Computed values

compound  space group  system  method  remark  result  measured
MgZn3S4  Pm  +2.4% uniaxial strain along [010]  GGA-PBEsol  -  distance from sulfur to the furthest atom in its first coordination sphere 2.445 Å; average transverse strain -0.741 %  -
RuCo5Ni  Cm  under uniaxial strain of +1.2% in the [010] direction  PET-OMat-S (machine-learned potential)  -  volume 11.4 Å3/atom  -
ordered Ge0.25Si0.75  R3m  (0001) biaxial strain, ε = -2.4%  GGA-PBEsol  doubtful  E_strained − E_unstrained 16.10 meV/atom  -
ordered Cd0.5Zn0.5Se  P3m1  -  GGA-PBEsol  -  C33 105.9 GPa; C44 16.77 GPa; Poisson's ratio νH in the Hill approximation 0.344; polycrystalline longitudinal sound velocity 3.870 km s⁻¹; vt (polycrystal) 1.886 km s⁻¹; elastic Debye temperature θD 215.0 K  -
Sn8SSe5Te2  Pm  same cell size and shape as Ge8SSe5Te2  rev-vdW-DF2  -  mean nearest-neighbor separation 2.744 Å; mean bond length between the Sn site and its 3 nearest neighbours 2.791 Å  -
TaW3Si8  Cmmm  -  GGA-PBEsol  -  density 9.726 g/cm^3; mean nearest-neighbor separation 2.616 Å; cell length a 4.553 Å; unit-cell parameter b 7.895 Å; c-axis lattice parameter 9.092 Å; mean bond length between the Ta site and its 10 nearest neighbours 2.631 Å  -
ZrW2TiSi4  Pm  -  SevenNet-l3i5 (machine-learned potential)  -  formation energy -0.47 eV atom⁻¹  -
rhombohedral Sb  -  P = 3 GPa  revTPSS  -  volume 28.3 Å3/atom  Sb (R-3m) at ambient pressure: volume = 30.14 Å³/atom (diffraction)